TaWSe₄(0001) slab (space group P3̄m1) by r2SCAN+D4 => work function φ 4.63 eV
SmBS₃(100) slab (space group Pna2₁) by r²SCAN (remark: 4f levels left out) => E_vac − E_VBM 5.83 eV
LiHf₃N₄ (space group Pm3̄m) by r²SCAN => density ρ 11.26 g/cm³, energy relative to competing phases 41 meV atom⁻¹, cohesive energy (E_coh) 6.76 eV per atom, electronic density of states at the Fermi level N(E_F) 0.11 per eV per atom
BaLaLuReSiO₃ (space group P4/nmm) by r²SCAN => density ρ 8.39 g/cm³, cohesive energy (E_coh) 6.32 eV per atom, electronic density of states at the Fermi level N(E_F) 0.214 per eV per atom
Ba₄InN₂(111) slab (space group C2/m) by r2SCAN+rVV10 => work function φ 2.13 eV
LiAlSn₂F₁₂ (space group P1̄) by r²SCAN => electronic contribution to the dielectric constant from r2SCAN 2.11
Mn4ScN5 (space group R-3m) by r²SCAN => formation enthalpy -0.86 eV per atom
Ni20Sn3B6N (space group I4mm), no spin by r²SCAN => formation enthalpy -0.18 eV per atom
LuHf2Pt3Sn2Bi (space group I-4m2), (101) surface by r²SCAN (remark: may be polar) => γ_surf 1.66 J/m²
PdSn4 (space group P3121), (10-12) surface by r²SCAN => γ_surf 0.46 J/m²
InReO₅ (space group I4̄) by r²SCAN => magnetization M 0.00 μ_B/atom
Pb2Zr11N10 (space group P-3m1) by r²SCAN => density ρ 7.94 g/cm³, energy relative to competing phases 35 meV atom⁻¹, cohesive energy (E_coh) 6.74 eV per atom, electronic density of states at the Fermi level N(E_F) 0.25 per eV per atom
TbAgSe₂ (space group Pnma) by r²SCAN => cell volume per atom 25.8 Å^3/atom
Sr5Ge3 (space group P4/ncc) by r²SCAN => cell volume per atom 32.9 Å^3/atom [experimental value: Sr5Ge3 (I4/mcm): volume = 32.61 Å³/atom (298 K, diffraction)]
ScGaO₃ (space group P6₃/mmc) by r²SCAN => G-modulus 93 GPa, modulus of elasticity in tension 242 GPa
Y₃CuO₆ (space group P1̄) by r2SCAN+U => cell volume per atom 12.9 Å^3/atom
Cs3BO3 (space group R-3c) by G0W0@r2SCAN => quasi-particle gap from single-shot GW 3.75 eV
Sc₃Hf₂B₄N₃ (space group P6₃/mmc) by r²SCAN => density ρ 7.47 g/cm³, energy relative to competing phases 67 meV atom⁻¹, cohesive energy (E_coh) 6.89 eV per atom, electronic density of states at the Fermi level N(E_F) 0.18 per eV per atom
Mn₃₅Sb₂O₄₀ (space group P1̄) by r2SCAN+U => largest atomic magnetic moment 4.21 μB, magnetization 0.20 T, FM stabilisation energy against the most favourable competing order -72 meV per magnetic atom
NiScGa₁₅Sn₇O₄₀ (space group Pm) by r2SCANh => magnetization M 0.00 μ_B/atom
Hf3MnHg2 (space group P4/nmm) by r²SCAN => cell volume per atom 20.1 Å^3/atom
MAX-phase niobium germanium carbide(202̄1) slab by r2SCAN+rVV10 => γ_surf 2.37 J/m²
Co₂NbAl(101̄3) slab (space group P6₃/mmc) by r²SCAN => γ_surf 2.49 J/m²
BeSiN2 (space group Pmc21) by derived from a search for surface states (r2SCAN) => semi-local surface gap normalised to the bulk value, E_g,surf/E_g,bulk 95 %
Cs₂VSbSeS₄(011) slab (space group Pnma), slab: large by the study of adsorption in HSE06+D4 (starting from r2SCAN+rVV10's structures) => adsorption energy ΔE_H calculated with HSE06+D4 -0.12 eV
SrSc5Ru4 (space group P4/nmm) by r²SCAN => γ (most stable face and termination) 0.35 J/m², Φ (lowest-energy face, lowest-energy termination) 2.48 eV
TlPbCdBr₅ (space group P2₁/c) by r2SCAN+rVV10 => formation enthalpy -0.98 eV per atom
Sc₉ThN₁₀ (space group P4/m) by r²SCAN => formation enthalpy -2.07 eV per atom
Sr₅MoO₈ (space group Pnnm) by HSE => calculated E_g^dir 2.91 eV
BaBe₂N₂ (space group I4/mcm) by r2SCAN+rVV10 => cell volume per atom 13.3 Å^3/atom
Zn₉Al₄Sb₄Se₉ (space group I4̄) by r²SCAN => K_0 58 GPa
Ca₆Ge₈SbO₂₄ (space group P1) by HSE => cell volume per atom 12.0 Å^3/atom